Calculated properties

Calculations on trigonal Fe2Ni (P-3m1, No. 164) (under biaxial strain of -1.2% in the (0001) plane) with EAM (force field) yield a V/N of 10.8 Å^3/atom.
Calculations on tetragonal O8PbSiZr2 (I-4m2, No. 119) (+0.8% strain applied along the [001] axis) with GGA-PBEsol yield a V/N of 12.4 Å^3/atom.
Experimentally, NbRu (Pm-3m) has a volume of 16.14 Å³/atom (diffraction). Calculations on B2 NbRu with SCAN yield a V/N of 15.7 Å^3/atom.
With GGA-PBEsol, we obtain for orthorhombic ordered Mo0.5W0.5 (Cmmm, No. 65) a V/N of 15.6 Å^3/atom.
Calculations on rhombohedral N6Nb5Zr (R32, No. 155) (at 3 GPa) with GGA-PBEsol yield a V/N of 10.5 Å^3/atom.
Calculations on trigonal Mg2O3Zn (P-3m1, No. 164) (under biaxial strain of -1% in the (11-20) plane) with PET-MAD-S 1.6 (machine-learned potential) yield a V/N of 9.3 Å^3/atom.
Calculations on rhombohedral GeMgO6Ti2 (R3, No. 146) (under biaxial strain of +1.5% in the (11-20) plane) with SevenNet-0+D3(BJ) (machine-learned potential) yield a V/N of 11.3 Å^3/atom.
Measurements on PbSnO3 (Fd-3m) find a volume of 15.39 Å³/atom (diffraction). Calculations on tetragonal PbSnO3 (lead metastannate) (P4mm, No. 99) with r2SCAN meta-GGA yield a V/N of 13.7 Å^3/atom.